According to PET-OMat-S (machine-learned potential), ferrous sulphate (Cmcm, no. 63) (remark: doubtful: it relaxed to a cell whose proportions differ from the given one's by over 8%) has a volume of 12.1 Å^3/atom. When FeSO4 (Pnma) is measured, the volume is 11.81 Å³/atom (293 K, diffraction). At the PET-MAD-S 1.6 (machine-learned potential) level, SnCsBrI2 perovskite (P4/mmm, no. 123) shows an incompressibility of 17 GPa. At the PBE level, Ru2PbCaO6 (I-42m, no. 121) shows a magnetic moment per atom of 0.33 Bohr magnetons per atom. According to PBEsol, 3C-carborundum (F-43m, no. 216) has an incompressibility of 221 GPa. Measurements on it find a bulk modulus of 224 GPa (β (cubic)). At the PBEsol level, SnGeSi4 (P-1, no. 2) (-0.5% uniaxial strain along [010]) shows a volume of 22.4 Å^3/atom. At the PBE level, GaInPSb (P3m1, no. 156) (-1.6% biaxial strain in the (0001) plane) shows a volume of 27.7 Å^3/atom. At the LDA level, rock salt mercury(II) sulfide (Fm-3m, no. 225) shows an average DOS within approximately ±0.2 eV of the Fermi level of 0.402 states/eV per atom, an average band velocity magnitude at EF of 5.709 10⁵ m/s and a ΔE relative to P3221 of 31.97 meV atom⁻¹. At the LDA level, CoNi3 (R-3m) shows a heat of formation of 0.00 eV/atom. At the rev-vdW-DF2 level, GeBi4Te7 (P-3m1, no. 164) (+3.6% uniaxial strain along [11-20]) shows a volume of 33.7 Å^3/atom. According to PBEsol, vanadium(II) selenide (P6_3/mmc, no. 194) (remark: not the ground state) has a volume of 16.7 Å^3/atom. Measurements on VSe (P63/mmc) find a volume of 16.59 Å³/atom (diffraction). According to LAK, cubic cadmium(II) selenide (F-43m, no. 216) has a volume of 30.4 Å^3/atom. Experimentally, CdSe (P63mc) has a volume of 28.05 Å³/atom (diffraction). At the PBE level, AgAu3Pd4 (C2/m, no. 12) (+1.5% biaxial strain in the (100) plane) (remark: doubtful) shows a strain energy of 3.615 meV atom⁻¹.